DFT results

At the PBEsol level, PbTlI3 [#63] shows a length of lattice vector a of 4.570 Å, a lattice constant b of 14.87 Å, a unit cell dimension c of 11.66 Å, a ρ of 6.638 g/cm³ and a mean nearest-neighbour (NN) spacing of 3.233 Å. Measurements on it find a = 4.625, b = 14.885, c = 11.857 Å (diffraction, on the paper's own axes) and a density of 6.44 g/cm³ (X-ray density from unit cell).

At the rev-vdW-DF2 level, Al2NP [#187] shows a hole effective mass (harmonic mean over directions) of 1.319 mₑ.

At the MACE-MPA-0 (machine-learned potential) level, Pb2SnBaO6 [#123] shows a lowest zone-centre optic mode frequency (negative when imaginary) of -222.2 cm^-1.

According to PET-OMat-S (machine-learned potential), vacancy-ordered double perovskite SnCs2Cl6 [#225] ((001) biaxial strain, ε = +2.4%) has an energy difference ΔE with respect to the unstrained lattice of 1.515 meV/atom and a half-trace of the in-plane stress tensor (compression negative) of 0.286 GPa.

At the PBEsol level, HfTi3C3N [R3m] shows a length of lattice vector a of 3.090 Å, a unit cell dimension c of 30.03 Å, a ρ of 7.466 g/cm³, a mean nearest-neighbour (NN) spacing of 2.161 Å, a minimum distance from Hf to its nearest neighbors of 2.207 Å and a d_max from Hf to its first coordination shell of 2.236 Å.

At the PET-MAD-S 1.6 (machine-learned potential) level, InTe2 [P-3m1] (+1% biaxial strain in the (001) plane) shows a mean atomic volume of 31.1 Å³ per atom.

At the PBE+D3(BJ) level, Re2Sn2S7Se [#156] ((0001) in-plane biaxial strain of +2%, no out-of-plane cell relaxation) shows a mean nearest-neighbour (NN) spacing of 2.528 Å, a minimum distance from Se to its nearest neighbors of 2.548 Å and a d_max from Se to its first coordination shell of 2.548 Å.

At the PBEsol level, Ni4Bi3Sb [P-6m2] (-1.5% uniaxial strain along [1-100]) shows an average transverse strain of 0.535 %.

According to PBE, GaInPAs [#160] (remark: without LO-TO splitting) has a top zone-centre optical mode of 330 cm^-1.

According to PBEsol, AlInGa2Sb4 [#156] has a B_0 of 49 GPa.

At the HSE06 level, PbAg2GeSe4 [#82] shows a theoretical band gap of 1.03 eV.

According to PBE, Pt2PdGe2 [Amm2] (at 2.5 GPa) has a mean atomic volume of 16.2 Å³ per atom.

According to PBE, an atomically thin sheet of GeSe (under an in-plane biaxial strain of +0.75%) has a conduction band minimum below the vacuum level of 3.45 eV.

At the PBE level, Sn2W [#181] (in the unit cell of CrSn2) shows a mean nearest-neighbour (NN) spacing of 3.023 Å and an average W-site bond length (10 nearest neighbors) of 3.070 Å.

At the PBEsol level, GaLiO2 [#92] (remark: without LO-TO splitting) shows a top zone-centre optical mode of 725 cm^-1.

At the PBEsol level, Ti2TaRu3 [Cmmm] (+2.25% shear strain between [001] and [100]) shows a theoretical band gap of 0.00 eV.